cubic Na3VO4 (P-43m) by LDA+U → V/N 14.1 A^3/atom
tetragonal Co2Ni4AlGe5 (I4/mmm) by PET-OMat-S (machine-learned potential) → V/N 12.6 A^3/atom
cubic TiNi4Pt (F-43m) by r2SCAN meta-GGA → V/N 11.9 A^3/atom
Ga3AlSb2As2 (Fmm2) by DFT-LDA → V/N 25.0 A^3/atom
211 MAX phase V2AlC, +3% uniaxial strain along [1-100] by optB88-vdW → V/N 12.4 A^3/atom
rhombohedral In2Sc2AlN5 (R3m) by BEEF-vdW → V/N 11.6 A^3/atom
Nb2Pt (I4/mcm), at 12 GPa by PET-MAD-S 1.6 (machine-learned potential) → V/N 16.8 A^3/atom
trigonal SnSi5 (P3m1), +1.5% biaxial strain in the (0001) plane by MACE-MPA-0 (machine-learned potential) → V/N 23.3 A^3/atom
Ga2S3 (R-3c) by HSE06 hybrid DFT → V/N 18.1 A^3/atom; vs lab value: Ga2S3 (Cc): volume = 21.34 Å³/atom (294 K, diffraction)
monoclinic PbO2 (C2/m), at 3 GPa by HSE06 hybrid DFT → V/N 14.0 A^3/atom; vs lab value: PbO2 (P42/mnm) at ambient pressure: volume = 13.87 Å³/atom (diffraction)
hexagonal NbSnS2Se2 (P-6m2) by HSE06+D3(BJ) → V/N 20.6 A^3/atom
hcp Mg (P6_3/mmc), -2.4% uniaxial strain along [11-20] by CHGNet 0.3.0 (machine-learned potential) → V/N 22.7 A^3/atom; vs lab value: unstrained Mg (P63/mmc): volume = 23.24 Å³/atom (diffraction)
half-Heusler HfPdSn, +1.2% biaxial strain in the (111) plane by DFT (PBEsol) → V/N 21.1 A^3/atom; vs lab value: unstrained HfPdSn (F-43m): volume = 20.83 Å³/atom (diffraction)
rhombohedral MgAgF3 (R-3) by r2SCAN meta-GGA → V/N 13.3 A^3/atom
tetragonal ordered MgS0.5Se0.5 (I-42d), -3% biaxial strain in the (001) plane by DFT (PBEsol) → V/N 23.8 A^3/atom
tetragonal ordered AlP0.5As0.5 (P-4m2), at 2 GPa by DFT-LDA → V/N 20.9 A^3/atom
monoclinic HgPb2I4 (C2/m) by r2SCAN meta-GGA → V/N 51.5 A^3/atom
TiAuZnGa (Pmmm) by DFT (PBEsol) → V/N 15.3 A^3/atom
rhombohedral HgHfCl6 (R-3) by DFT (PBEsol) → V/N 25.0 A^3/atom
orthorhombic WO3 (Pbcm) by r2SCAN meta-GGA → V/N 14.0 A^3/atom; vs lab value: WO3 (P21/c): volume = 13.24 Å³/atom (diffraction)
monoclinic ordered Sr0.5Ca0.5I2 (P2/m), +2% biaxial strain in the (100) plane by HSE06+D3 → V/N 45.7 A^3/atom
tetragonal Cs5AgCl4 (I4/mmm), -0.8% uniaxial strain along [001] by DFT (PBEsol) → V/N 42.3 A^3/atom
orthorhombic TiGeSi2O8 (Immm) by r2SCAN+D3(BJ) → V/N 8.8 A^3/atom
trigonal CsLiZrF6 (P312) by DFT (PBEsol) → V/N 18.5 A^3/atom
tetragonal LiAgGa2Se4 (I-42m) by PET-OMAD-S+D3(BJ) (machine-learned potential) → V/N 22.5 A^3/atom
hexagonal ScTe (P-6m2) by optB88-vdW → V/N 25.9 A^3/atom; vs lab value: ScTe (P63/mmc): volume = 24.71 Å³/atom (293 K, diffraction)
MgInCu (P4/nmm) by AM05 → V/N 18.7 A^3/atom
rhombohedral TlRhF6 (R-3) by HSE06 hybrid DFT → V/N 14.2 A^3/atom
tetragonal Ba2IrH5 (I4mm) by r2SCAN meta-GGA → V/N 16.3 A^3/atom
monoclinic Cu2CdSiS2Te2 (C2) by AM05+U → V/N 22.9 A^3/atom
tetragonal CuSnP2 (I-42d) by DFT (PBEsol) → V/N 20.7 A^3/atom
YPtAg (Cmcm) by r2SCAN+rVV10 → V/N 20.1 A^3/atom